r2SCAN meta-GGA predicts that the (100) Ca2MgSbBi surface (space group #36) (9.4 Å film) has a calculated lowest direct band-gap energy E_dir of 0.708 eV.
r2SCAN meta-GGA gives LuPtSn (space group #189) a volume of 21 A^3/atom.
GGA-PBEsol predicts that In substituting for Si in Nb4ZnSi (space group P4/mcc) (1 in 4) has a substitutional energy of 3.3 eV.
DFT-LDA predicts that ordered W0.25Mo0.75S0.75Se1.25 (space group #8) has a calculated largest gap near EF of 0.825 eV and a calculated energy gap between occupied and unoccupied states of 0.825 eV.
r2SCAN meta-GGA gives Ag5F3Br2 (space group #12) a calculated band gap of 0.5 eV.
SCAN0 predicts that Sb substituting for Te (site 2 of 2) in Pb2SeTe (space group Imma) (12.5% Sb) has a calculated largest gap near EF of 0.577 eV and a calculated energy gap between occupied and unoccupied states of 0.000 eV. As measured, undoped PbSe0.5Te0.5 (alloy, Fm-3m) has a band gap of 0.3 eV (300 K, optical gap).
HSE12s predicts that the (010) Sc5SeS5 surface (space group #2) (10.9 Å film) has a calculated band gap of 0.0 eV.
GGA-PBEsol gives the (110) surface of Mg3Au4Zn (space group P4/mmm) (11.5 Å film) a calculated band gap of 0.0 eV.